{"compound": "Au3IrI6", "space_group": "No. 148", "method": "hybrid DFT (HSE06)", "computed smallest direct band-gap energy Eg,dir [eV]": 2.37}
{"compound": "Rb2CoTe2", "space_group": "Ibam", "method": "r2SCAN+rVV10", "volumetric mass density [g/cm^3]": 4.33, "formation energy ΔEcp relative to the most competing phases [meV/atom]": 32, "cohesive energy (E_coh) [eV per atom]": 3.13}
{"compound": "tapiolite-(Mn) (MnTa2O6)", "method": "r2SCAN+U", "volumetric mass density [g/cm^3]": 8.00, "formation energy ΔEcp relative to the most competing phases [meV/atom]": 10, "experiment": "MnTa2O6 (tantalite, Pbcn): density = 8.1 g/cm³"}
{"compound": "calcite LuBO3", "space_group": "R-3c", "method": "r2SCAN+U", "magnetic moment per atom [μB/atom]": 0.00}
{"compound": "VCo5Pt2", "space_group": "No. 38", "method": "DFT (r2SCAN)", "maximum local magnetic moment [Bohr magnetons]": 2.09, "Js [T]": 0.87, "unsigned degree of spin polarisation at EF [%]": 37}
{"compound": "ZrWI7", "space_group": "Cm", "method": "r2SCAN+rVV10", "computed smallest direct band-gap energy Eg,dir [eV]": 0.98}
{"compound": "OsPTe", "space_group": "No. 14", "method": "DFT (r2SCAN)", "magnetic moment per atom [μB/atom]": 0.00}
{"compound": "SiPN3", "space_group": "No. 9", "method": "hybrid DFT (HSE06)", "computed smallest direct band-gap energy Eg,dir [eV]": 5.89}
{"compound": "BaPbP2Se6", "space_group": "No. 7", "method": "hybrid DFT (HSE06)", "computed E_gap [eV]": 2.61}
{"compound": "Rb2Ni3Se4", "space_group": "No. 69", "method": "hybrid DFT (HSE06)", "computed smallest direct band-gap energy Eg,dir [eV]": 2.07}
{"compound": "Li2BaHfSi2O8", "space_group": "P-3", "method": "hybrid DFT (HSE06)", "computed smallest direct band-gap energy Eg,dir [eV]": 6.85, "volumetric mass density [g/cm^3]": 5.21, "formation energy ΔEcp relative to the most competing phases [meV/atom]": 6}
{"compound": "KOsF6", "space_group": "R-3", "method": "r2SCAN+rVV10", "volumetric mass density [g/cm^3]": 5.11, "formation energy ΔEcp relative to the most competing phases [meV/atom]": -159, "cohesive energy (E_coh) [eV per atom]": 4.28}
{"compound": "ZrIrP", "space_group": "No. 187", "method": "DFT (r2SCAN)", "magnetic moment per atom [μB/atom]": 0.00}
{"compound": "Ti2FeNi2Sn2", "space_group": "No. 122", "method": "DFT (PBE)", "formation energy per atom [eV per atom]": -0.38}
{"compound": "AuCu3-type YSn3", "method": "DFT (r2SCAN)", "G [GPa]": 14, "Young's modulus E [GPa]": 40}
{"compound": "Ag4SiO4", "space_group": "No. 137", "system": "spin-unpolarized", "method": "DFT (r2SCAN)", "computed smallest direct band-gap energy Eg,dir [eV]": 1.12}
{"compound": "TlAg3O3", "space_group": "I4132", "method": "DFT (r2SCAN)", "magnetic moment per atom [μB/atom]": 0.00}
{"compound": "RbPtIn3Pb", "space_group": "Pmm2", "method": "hybrid DFT (HSE06)", "computed E_gap [eV]": 0.00}
{"compound": "CsMn2F6", "space_group": "No. 62", "method": "r2SCAN+U", "atomic volume [Å^3/atom]": 16.1}
{"compound": "TiCoAuAl", "space_group": "No. 216", "method": "DFT (r2SCAN)", "atomic volume [Å^3/atom]": 14.8}
{"compound": "2H-SiC", "space_group": "No. 186", "method": "hybrid DFT (HSE06)", "computed E_gap [eV]": 3.16, "experiment": "band gap = 3.2 eV (2H)"}
{"compound": "SnCl2F2", "space_group": "No. 64", "method": "r2SCAN+rVV10", "formation energy per atom [eV per atom]": -1.96}
{"compound": "VOF", "space_group": "P-6m2", "method": "DFT (PBE)", "G [GPa]": 54, "Young's modulus E [GPa]": 143}
{"compound": "ordered GeTe0.5S0.5", "space_group": "No. 26", "method": "DFT (PBE)", "volumetric mass density [g/cm^3]": 4.87, "formation energy ΔEcp relative to the most competing phases [meV/atom]": 54, "cohesive energy (E_coh) [eV per atom]": 3.36}
{"compound": "LiPd2Cu", "space_group": "No. 225", "method": "DFT (PBE)", "volumetric mass density [g/cm^3]": 8.67, "formation energy ΔEcp relative to the most competing phases [meV/atom]": -15, "cohesive energy (E_coh) [eV per atom]": 3.43, "D(EF) [per eV per atom]": 0.40}
{"compound": "HfIrAl", "space_group": "No. 62", "method": "PBEsol, fully quasi-harmonic", "direction-averaged CLTE (PBEsol, full QHA, T = 300 K) [ppm/°C]": 6.9}
{"compound": "MnCrVS3", "space_group": "No. 9", "method": "DFT (r2SCAN)", "energy change from FM to the most stable non-FM ordering [meV per magnetic atom]": -178}
{"compound": "chalcopyrite LiAlTe2", "method": "hybrid DFT (HSE06)", "computed E_gap [eV]": 3.13}
{"compound": "NaAuH2", "space_group": "No. 166", "method": "DFT (r2SCAN)", "atomic volume [Å^3/atom]": 14.4}
{"compound": "CaCO3", "space_group": "No. 2", "method": "r2SCAN+rVV10", "atomic volume [Å^3/atom]": 11.7, "experiment": "volume = 12.03 Å³/atom (295 K, diffraction)"}
{"compound": "LuBiSe3", "space_group": "No. 70", "method": "hybrid DFT (HSE06)", "computed E_gap [eV]": 1.66}
{"compound": "AgPdF3", "space_group": "No. 221", "method": "r2SCAN linear response, Monte Carlo", "AFM transition temperature T_N from linear-response Jij [K]": 847}